DFT results

β-Bi₂Mo₂O₉ by DFT (r2SCAN) -> lattice constant a 11.875 Å, lattice constant b 10.834 Å, lattice constant c 16.846 Å, cell angle β 134.59 degrees
rock-salt CsH [Fm3̄m] by PBEsol, at 300 K with vibrations, on the crystal relaxed again in that -> volume 32 Å³/atom [experimental value: volume 32.40 Å³/atom (diffraction)]
orthorhombic YbCl₂ [Pbca] by B3LYP -> lattice constant a 6.858 Å, lattice constant b 13.518 Å, lattice constant c 7.046 Å [experimental value: a = 6.7, b = 13.18, c = 6.96 Å (diffraction, on the paper's own axes)]
cubic Co₂TiSi [Fm3̄m] by vdW-DF-cx -> spin moment of Co 0.99 μB, spin moment of Ti 0.01 μB
chalcopyrite ZnGeAs₂ by BLYP -> longitudinal speed of sound 4.45 km/s, transverse speed of sound 2.68 km/s, Debye temperature 299 K [experimental value: transverse speed of sound 2.73 km/s, Debye temperature 263 K (from elastic constants)]
Cr2GaC [P63/mmc] by B3LYP -> lattice constant a 3.013 Å, lattice constant c 12.734 Å [experimental value: a = 2.898, c = 12.651 Å (Cr2AlC type)]
rock-salt EuTe by HSEsol (remark: in its own antiferromagnetic order) -> magnetic moment 0.0 μB/atom
trigonal SrBi₂O₆ [P3̄1m], r2SCAN-optimized structure by PBEsol-1/2 -> calculated least direct gap 2.78 eV
Heusler Co₂TiSn by r2SCAN0 -> lattice constant a 6.106 Å [experimental value: a = 6.076 Å]
HoPO4 [I41/amd] by r2SCAN+D4 -> highest phonon at Γ with LO-TO splitting 1194 cm⁻¹
hexagonal CrH by HSE06+D3 -> spin moment of Cr 2.99 μB
Tl₃AsS₄ fangite by rVV10 -> formation energy -0.3 eV/atom
β-Ga2O3 [C2/m] by SCAN -> elastic constant C33 364 GPa, elastic constant C44 59.1 GPa, elastic constant C66 98.0 GPa
rhombohedral LaAlO₃ [R3̄c] by rev-vdW-DF2 -> elastic constant C33 382 GPa, elastic constant C44 114 GPa, elastic constant C66 94.7 GPa [experimental value: C33 411 GPa (Brillouin scattering and ultrasound), C44 121 GPa (Brillouin scattering and ultrasound), C66 93 GPa (Brillouin scattering and ultrasound)]
orthoferrite SmFeO3 [Pnma] by revTPSS -> formation energy -2.4 eV/atom [experimental value: formation enthalpy -1355 kJ/mol (298.15 K, solid-state electrochemical cells and DSC)]
hexagonal BaSn₅ [P6/mmm] by LAK -> longitudinal speed of sound 2.65 km/s, transverse speed of sound 1.14 km/s, Debye temperature 98.3 K [experimental value: Debye temperature 182 K (roughly, from the low-temperature heat capacity, on a single crystal)]
EuB6 [Pm-3m] by r2SCANh -> formation energy -0.5 eV/atom
triclinic K₂B₄O₇ [P1̄] by optB86b-vdW -> volume 12 Å³/atom [experimental value: volume 11.92 Å³/atom (diffraction)]
CaB3O3(OH)5·4H2O [P21/c] by revPBE+D3 -> bulk modulus 30 GPa
rhombohedral Sb [R-3m] by DFT (r2SCAN) -> isotropic shear modulus 24.6 GPa, isotropic Young's modulus 59.4 GPa, isotropic Poisson's ratio 0.209, elastic constant C11 96.4 GPa, elastic constant C12 25.2 GPa, elastic constant C13 19.6 GPa [experimental value: shear modulus 20.7 GPa (A7), Young's modulus 78 GPa (rhombohedral), Poisson's ratio 0.33 (293 K), C11 101.3 GPa (single crystal, 295 K), C12 34.5 GPa (single crystal, 295 K), C13 29.2 GPa (single crystal, 295 K)]
K3SmAs2S8 [C2/c] by vdW-DF2 -> volume 29 Å³/atom [experimental value: volume 27.49 Å³/atom (220 K, diffraction)]
fcc Al by revTPSS -> bulk modulus 87 GPa [experimental value: bulk modulus 70 GPa]
post-perovskite CaPtO₃ by HSE06+D3 -> isotropic shear modulus 89.4 GPa, isotropic Young's modulus 231 GPa, isotropic Poisson's ratio 0.292, elastic constant C11 415 GPa, elastic constant C12 110 GPa, elastic constant C13 75.1 GPa
ZrSe3 [P21/m], on the r2SCAN+rVV10 structure by r2SCAN+rVV10 with independent particles and r2SCAN+rVV10's gap -> electronic permittivity 10.6
monoclinic TlGaSe₂ [C2/c] by rev-vdW-DF2 (remark: it relaxed far from the starting structure) -> volume 28 Å³/atom [experimental value: volume 28.00 Å³/atom (diffraction)]
rock-salt NaCl [Fm-3m] by RPBE -> static dielectric constant 8 [experimental value: static permittivity 5.9 (rocksalt, at 1 kHz)]
cubic KMnF₃ by B3LYP -> calculated least direct gap 5.27 eV
monoclinic CuF₂ by r2SCAN0 -> calculated least direct gap 6.48 eV
AlB2-type NbB₂ by BLYP -> formation energy -0.6 eV/atom [experimental value: formation enthalpy -251 kJ/mol (298 K)]
magnesite (MgCO3) [R-3c] by rVV10 -> volume 10 Å³/atom [experimental value: volume 9.32 Å³/atom (diffraction)]
monoclinic Li(H₂SeO₃)(HSeO₃) [Pc] by DFT (r2SCAN) -> volume 11 Å³/atom [experimental value: volume 10.82 Å³/atom (diffraction)]
CoSb₃ skutterudite by PET-OMAD, harmonic, on a structure that the potential relaxed and DFT didn't (remark: without LO-TO splitting) -> highest zone-center phonon 270 cm-1 [experimental value: highest zone-centre phonon 275 cm⁻¹ (skutterudite, highest infrared-active F_u mode, far-infrared spectroscopy)]